First-principles data

## SnGeS2 (No. 31)
vdW-DF results
average electron effective mass: 0.49 m_e

## Mo4Se3S5 (No. 8), biaxial ε∥ = -3.6%, (100) plane
PBE+D3(BJ) results
remark: doubtful
average electron effective mass: 0.44 m_e

## InGa3TeSe3 (P3m1), +2% biaxial strain in the (0001) plane
PBE+D3(BJ) results
E_strain: 5.398 meV/atom
half-trace of the in-plane stress tensor (compression negative): 1.548 GPa

## beta-HfMo2O8 (C2/c), +1% biaxial strain in the (001) plane
PBEsol results
length of lattice vector a: 11.59 Å
unit cell dimension b: 7.849 Å
c-axis lattice parameter: 7.395 Å
mass per unit volume: 5.849 g/cm³
mean nearest-neighbor separation: 1.829 Å
d_min(O–first shell): 1.690 Å
measured: HfMo2O8 (C2/c): a = 11.414, b = 7.91, c = 7.439 Å (powder X-ray diffraction, on the paper's own axes)

## RbI3 (rubidium triiodide) (No. 139)
PBEsol results
average volume per atom: 40.8 Å³ per atom

## Li2NCl (No. 187)
WC results
D(E) averaged from about 0.2 eV below to about 0.2 eV above EF: 0.152 states/eV per atom

## CdMg6S7 (No. 166)
PBE results
average volume per atom: 18.3 Å³ per atom

## Li2VSe2 (P-4m2)
MACE-MPA-0 (machine-learned potential) results
average volume per atom: 21.4 Å³ per atom

## CdZn4S5 (R3m), +1% uniaxial strain along [0001]
PET-OMat-S (machine-learned potential) results
average volume per atom: 21.4 Å³ per atom

## SnGe5Te6 (No. 6)
PET-MAD-S 1.6 (machine-learned potential) results
remark: without LO-TO splitting
highest-frequency Γ mode without LO–TO splitting: 161 cm^-1

## fluorite titanium dioxide
PBEsol results
shear modulus (VRH average): 86.69 GPa
VRH-averaged elastic modulus E: 234.8 GPa
elastic stiffness coefficient c11: 627.1 GPa
elastic stiffness coefficient c12: 88.92 GPa
elastic stiffness coefficient c44: 30.59 GPa
measured: TiO2 (P42/mnm): Young's modulus 285.1 GPa (Hill average of measured elastic constants); TiO2 (rutile, P42/mnm): shear modulus 113.1 GPa

## MgZn7S8 (P3m1), +3% biaxial strain in the (0001) plane, other dimensions held
PBE results
theoretical lowest direct bandgap: 1.911 eV

## Ga2InSc2Y2N7 (No. 44)
PBEsol results
remark: doubtful
average electron effective mass: 0.34 m_e

## W2Se3S, sheet, under an in-plane biaxial strain of -1%
PBE results
remark: without LO-TO splitting
highest-frequency Γ mode without LO–TO splitting: 386 cm^-1

## V3MoSe8 (No. 12), biaxial ε∥ = -1.6%, (001) plane
PET-OMat-S (machine-learned potential) results
E_strain: 4.659 meV/atom
half-trace of the in-plane stress tensor (compression negative): -2.489 GPa

## TlI (thallium(I) iodide) (No. 216)
PBE results
mass per unit volume: 4.392 g/cm³
mean nearest-neighbor separation: 3.439 Å
length of lattice vector a: 7.942 Å
average distance from the I site to its 4 nearest neighbors: 3.439 Å
measured: TlI (Cmcm): density 7.1 g/cm³ (298 K)

## AlN (Fm-3m)
PBEsol+D3 results
shear modulus (VRH average): 244.5 GPa
VRH-averaged elastic modulus E: 561.1 GPa
elastic stiffness coefficient c11: 487.0 GPa
elastic stiffness coefficient c12: 154.2 GPa
elastic stiffness coefficient c44: 316.5 GPa
measured: AlN (P63mc): shear modulus 126 GPa (ceramic, hot-pressed), Young's modulus 310 GPa (ceramic, 99.8% purity)

## Pb2ZrTiO6 (PZT 50/50) (No. 38)
PBE results
enthalpy of formation: -2.38 eV per atom

## NaNbO3 (Amm2)
PET-MAD-S 1.6 (machine-learned potential) results
average volume per atom: 12.4 Å³ per atom
measured: NaNbO3 (Pbcm): volume 11.92 Å³/atom (diffraction)

## Co3S4 (tricobalt tetrasulfide) (No. 227)
PBE results
D(E) averaged from about 0.4 eV below to about 0.4 eV above EF: 0.665 states/eV per atom

## CrF2 (P21/c), +1.2% biaxial strain in the (100) plane
CHGNet 0.3.0+D3(BJ) (machine-learned potential) results
E_strain: 0.567 meV/atom
half-trace of the in-plane stress tensor (compression negative): 0.532 GPa

## NbBiS2Se2, sheet
HSE06@PBE results
remark: doubtful: the step to a band edge, which was taken from another method's bands, may not hold here
theoretical band-gap energy: 0.76 eV

## AlPNAs (No. 187)
vdW-DF-cx results
lowest zone-centre optic mode frequency (negative when imaginary): -255.6 cm^-1

## M′-neodymium tantalate, biaxial ε∥ = +1%, (010) plane
PBEsol results
first-shell Ta bond distance (max.): 2.173 Å
perpendicular strain ε⊥ along the (010) normal: -0.987 %

## HfSnSiO6 (No. 3)
PBE results
enthalpy of formation: -2.46 eV per atom

## Al2NiNb (No. 119), at the lattice parameters of NbRuAl2
PBEsol results
D(E) averaged from about 0.2 eV below to about 0.2 eV above EF: 0.862 states/eV per atom
average Fermi velocity: 2.714 10⁵ m/s
largest single-site spin moment (m_max): 0.000 Bohr magnetons

## W3S5Se (Cm), +3% biaxial strain in the (001) plane
PBE results
theoretical lowest direct bandgap: 0.605 eV

## WNbGe2Si2 (No. 38)
PBE results
enthalpy of formation: -0.24 eV per atom

## MgMoO4 (magnesium molybdate) (No. 63)
PBEsol results
enthalpy of formation: -2.37 eV per atom
measured: MgMoO4 (C2/m): formation enthalpy -329.9 kcal/mol (298 K)

## PbGeSiO6 (P2)
PBE results
hole effective mass (harmonic mean over directions): 3.104 m_e

## TiZrSr2O6 (No. 123)
HSE06 results
theoretical lowest direct bandgap: 3.917 eV

## Pd2BaPGe (No. 99)
PET-MAD-S 1.6 (machine-learned potential) results
elastic stiffness coefficient c44: 49.88 GPa